Calculated properties

Compound, Space group, Case, Theory, Volume per atom [Å³ per atom], expt.
TaNbAsSb, Pc, -, DFT (PBE), 19.6, -
SiO₂, "Pna2₁, #33", uniaxial [001] strain of +0.8%, non-SCC DFTB (tight binding), 14.0, unstrained SiO2 (P3221): volume 12.56 Å³/atom (diffraction)